Calculated properties

TiSi2C3 (Pmm2), keeping the ZrSi2C3 lattice / HSE03 / theoretical band gap 1.85 eV
SnSi3 (Imm2), under uniaxial strain of +0.8% in the [001] direction / HSE06 hybrid DFT / theoretical band gap 0.68 eV
rock-salt YN (Fm-3m), -1.5% uniaxial strain along [001] / GW (G0W0@HSE06) / theoretical smallest direct gap 1.558 eV [measured: unstrained YN (Fm-3m): smallest direct gap 1.45 eV (powder, optical absorption edge)]
Cd3Al2Te6 (R3) / HSE06 hybrid DFT / theoretical smallest direct gap 2.132 eV
Ba6Sr2MgCa3 (Imm2) / r2SCAN meta-GGA / lowest zone-center optical phonon frequency (negative if imaginary) 22.76 cm-1
Mo2IrRh (Cmmm) / DFT-LDA / formation energy per atom -0.27 eV per atom
CoPdNi4 (P3m1), under uniaxial strain of -1.2% in the [11-20] direction / r2SCAN meta-GGA / magnetic moment per atom 0.86 Bohr magnetons per atom
RbKBr2 (Fm-3m) / PET-OMat-S+D3(BJ) (machine-learned potential) / formation energy per atom -1.97 eV per atom
K4Na2AsP (P-6m2) / HSE06 hybrid DFT / ρ 2.027 g/cc / mean NN distance 3.240 angstrom / a 5.278 angstrom / unit-cell edge length c 10.47 angstrom / mean P-site bond distance (CN = 3) 3.047 angstrom
Lu5ScTaO12 (P1) / MACE-MPA-0 (machine-learned potential) / formation energy per atom -3.62 eV per atom
Ga2AlBSb4 (P3m1), ε_biax = -2% in the (0001) plane / OFR2 / cell volume per atom 25.1 Å³ per atom
BaTiNiAs2 (I-4m2) / DFT (PBEsol) / single-crystal elastic constant C44 36.98 GPa / Poisson's ratio (Voigt–Reuss–Hill average) 0.289 / longitudinal wave speed c_L in a polycrystal 4.314 km s⁻¹ / v_t (polycrystal) 2.349 km s⁻¹ / Debye temperature from elastic constants 283.2 K
YTiIr2Al (I-4m2) / DFT (PBEsol) / single-crystal elastic constant C33 242.6 GPa / single-crystal elastic constant C44 19.93 GPa / Poisson's ratio (Voigt–Reuss–Hill average) 0.416 / longitudinal wave speed c_L in a polycrystal 4.370 km s⁻¹ / v_t (polycrystal) 1.660 km s⁻¹ / Debye temperature from elastic constants 213.7 K
Sb4Se3 (Pnma) / rVV10 / formation energy per atom -0.09 eV per atom
Fe6Ni3SiGe2 (Imm2) / HSE06 hybrid DFT / cell volume per atom 11.8 Å³ per atom
TeSe2 (P41212) / DFT (PBEsol) / cell volume per atom 29.4 Å³ per atom
TaCuGaAl (Pmmm) / DFT (PBEsol) / near-Fermi-level density of states (DOS, window half-width ≈ 0.2 eV) 0.242 states/eV per atom / average Fermi velocity 6.811 10⁵ m/s / arithmetic mean of the Voigt and Reuss shear moduli 89.32 GPa / Young's modulus E in the Hill approximation 225.6 GPa / Drude ħω_p (rms average over x, y and z) 5.157 eV / ρ_0λ averaged over transport directions 15.68 10⁻¹⁶ Ω m²
B2PAs (P-4m2) / PET-MAD-S 1.6 (machine-learned potential) / isotropic average of the lattice thermal conductivity tensor at 300 K 362.1 W m-1 K-1 / phonon thermal conductivity κ_ph in the plane normal to c at 300 K 388.6 W m-1 K-1 / lattice thermal conductivity parallel to c (300 K) 309.1 W m-1 K-1 / direction-averaged lattice contribution to the thermal conductivity at 300 K with every element isotopically pure 381.8 W m-1 K-1
Sc3RhNi2 (P4/mmm) / vdW-DF2 / theoretical band gap 0.00 eV
Hf2V2CN2 (Imm2), on the lattice of Hf2Nb2CN2 / HSE06 hybrid DFT / near-Fermi-level density of states (DOS, window half-width ≈ 0.2 eV) 0.247 states/eV per atom
HfZrO4 (Pc) / DD-r2SCANH / theoretical band gap 6.19 eV
IrGaS (Pmn21) / r2SCAN meta-GGA / lowest zone-center optical phonon frequency (negative if imaginary) 96.57 cm-1 / isotropic average of the lattice thermal conductivity tensor at 300 K 17.55 W m-1 K-1 / direction-averaged lattice contribution to the thermal conductivity at 300 K with every element isotopically pure 18.32 W m-1 K-1
Ba2Zn4Al2SiGe (Amm2), [001] axis strained by -2.25%, remaining dimensions unchanged / r2SCAN+SOC / near-Fermi-level density of states (DOS, window half-width ≈ 0.2 eV) 0.363 states/eV per atom / ΔE vs. the undeformed cell 3.338 meV per atom / uniaxial tensile stress (negative in compression) -2.326 GPa
Ir2SnPb3 (Pn-3m), +4.5% shear strain between [001] and [110] / HSE06 hybrid DFT / shear stress τ 1.063 GPa